DFT results

AlIn₄P₅ (No. 44), 6 GPa; HSE06@PBE; calculated minimum vertical band gap: 2.037 eV [measured: Al0.2In0.8P (P63mc): band gap = 1.8 eV (nanostructure, 300 K, broad cathodoluminescence peak assigned to the shell)]
MoW3Te8, sheet; PBEsol; calculated minimum vertical band gap: 1.195 eV
CdGeSb₂Te₅ (No. 156); HSE06 (remark: doubtful: the step to a band edge, which was taken from another method's bands, may not hold here); calculated minimum vertical band gap: 0.605 eV
Al₃InP₂Sb₂ (No. 160); HSEsol; calculated minimum vertical band gap: 1.100 eV